Within DFT-PBEsol, Ni2Ga3 (space group P-3m1) (+2% biaxial strain in the (0001) plane, other dimensions held) (remark: doubtful) is found to have an energy difference ΔE with respect to the unstrained lattice of 10.61 meV/atom. Within DFT (r2SCAN), RuNiSi4 (space group P4/mmm) is found to have a formation energy of -0.35 eV per atom. strontium digallide (SrGa2) (space group P6/mmm) was studied in SCAN, where its density of states within about 0.2 eV of the Fermi energy equals 0.408 states/eV per atom and its avg. Fermi velocity vF equals 5.760 10⁵ m/s. Within DFT (r2SCAN), wurtzite AlN (space group P63mc) (+4.5% biaxial strain in the (0001) plane, other dimensions held) is found to have a calculated band-gap energy of 3.93 eV. As measured, unstrained AlN (P63mc) has a band gap of 6.0 eV (direct). ZnTe (space group F-43m) (+1.6% biaxial strain in the (001) plane, other dimensions held) was studied in DFT (r2SCAN), where its calculated minimum vertical band gap equals 1.591 eV. When unstrained ZnTe (F-43m) is measured, the band gap is 2.3 eV (300 K). Within hybrid DFT (HSE06), B3 zinc oxide (+0.75% biaxial strain in the (001) plane) is found to have a calculated band-gap energy of 2.35 eV. In experiments on unstrained ZnO (zinc blende, F-43m), the band gap is 3.27 eV. α-beryllium oxide (at 3 GPa) was studied in HSE06@PBE, where its calculated band-gap energy equals 9.66 eV. In the lab, BeO (P63mc) at ambient pressure shows a band gap of 10.6 eV. 3C-silicon carbide (+2.4% uniaxial strain along [110]) was studied in GW (G₀W₀@PBEsol), where its calculated minimum vertical band gap equals 5.384 eV. When unstrained SiC (cubic, F-43m) is measured, the smallest direct gap is 6.0 eV (300 K). lithium hexafluoroarsenate (LiAsF6) (space group R-3) was studied in DFT-PBEsol, where its calculated band-gap energy equals 5.30 eV. Within DFT (r2SCAN), NiAs-type SnCu (-2.4% biaxial strain in the (0001) plane) is found to have a basal-plane ρλ of 8.435 10⁻¹⁶ Ω m², a ρλ product along [001] of 10.59 10⁻¹⁶ Ω m², an energy difference ΔE with respect to the unstrained lattice of 13.12 meV/atom and an average in-plane stress (σxx + σyy)/2 (tensile > 0) of -4.591 GPa. cubic gallium phosphide was studied in DFT-PBEsol, where its isotropic shear modulus μ (Hill approximation) equals 53.20 GPa, its VRH Young's modulus equals 132.1 GPa, its single-crystal elastic constant C11 equals 134.8 GPa, its single-crystal elastic constant C12 equals 60.43 GPa, its single-crystal elastic constant C44 equals 67.65 GPa and its VRH Poisson's ratio equals 0.242. Measurements on it find a shear modulus of 55.3 GPa (isotropic average of measured elastic constants), a Young's modulus of 140 GPa, a C11 of 140.5 GPa (quoted from Yogurtcu et al. 1981), a C12 of 63.98 GPa (single crystal, 300 K), a C44 of 70.47 GPa (zincblende, single crystal, 300 K, n-type, 1-8e16 cm-3) and a Poisson's ratio of 0.31 (single crystal). Within DFT-PBEsol, hexagonal NiSe (space group P63/mmc) is found to have a single-crystal elastic constant C33 of 204.8 GPa, a single-crystal elastic constant C44 of 22.95 GPa, an unscreened plasma energy averaged over polarisation directions of 5.354 eV, an ab-plane unscreened plasma frequency of 4.782 eV, a c-axis unscreened plasma energy of 6.345 eV and a ρ0λ averaged over transport directions of 8.418 10⁻¹⁶ Ω m². B2 IrAl (space group Pm-3m) was studied in DFT-PBEsol, where its isotropic shear modulus μ (Hill approximation) equals 98.75 GPa, its VRH Young's modulus equals 261.5 GPa, its single-crystal elastic constant C11 equals 327.3 GPa, its single-crystal elastic constant C12 equals 208.1 GPa, its single-crystal elastic constant C44 equals 138.5 GPa and its VRH Poisson's ratio equals 0.324. Within DFT-PBE, Ta2Mo2CN (space group I-4m2) is found to have a formation energy of -0.44 eV per atom. SrNa (space group Pm-3m) was studied in DFT (r2SCAN), where its electrical resistivity at 300 K equals 5.2 uOhm cm. Within B3LYP, Mg2Si (space group Fm-3m) (-2.25% biaxial strain in the (001) plane, other dimensions held) is found to have a calculated minimum vertical band gap of 3.202 eV. Experiment gives unstrained Mg2Si (Fm-3m) a smallest direct gap of 2.17 eV (roughly, at 77 K, by reflectivity). Within Stillinger-Weber (force field), ordered ZnSe0.5Te0.5 (space group P-4m2) (+3% uniaxial strain along [001]) is found to have a mean atomic volume of 25.9 Å³ per atom. Within LAK, AlB2N2P (space group P3m1) (remark: doubtful) is found to have a hole effective mass (harmonic mean over directions) of 0.366 m0. Within DFT-PBEsol, AlB2-type yttrium diboride (space group P6/mmm) (at 12 GPa) is found to have a relative volume variation of -5.998 %. Within GFN1-xTB (tight binding), rutile ruthenium dioxide (+2.25% uniaxial strain along [110]) is found to have an energy difference ΔE with respect to the unstrained lattice of 3.943 meV/atom and a uniaxial tensile stress (negative in compression) of 4.385 GPa. Within MS2, calcite-type cadmium carbonate (-0.75% uniaxial strain along [0001]) is found to have a calculated band-gap energy of 3.21 eV. CaF2-type cobalt disilicide was studied in GFN1-xTB (tight binding), where its lowest ω_opt(Γ) (< 0 if imaginary) equals 307.5 1/cm. SbAl3As4 (space group P-43m) was studied in DFT-PBEsol, where its D_calc equals 4.156 g/cc, its mean NN distance equals 2.508 Å, its cell parameter a equals 5.855 Å and its mean distance d_avg of the 4 nearest atoms from the Sb site equals 2.738 Å. zinc-blende BP (space group F-43m) (-1.2% biaxial strain in the (001) plane) was studied in DFT-PBEsol, where its mean atomic volume equals 11.4 Å³ per atom. In experiments on unstrained BP (F-43m), the volume is 11.68 Å³/atom (diffraction).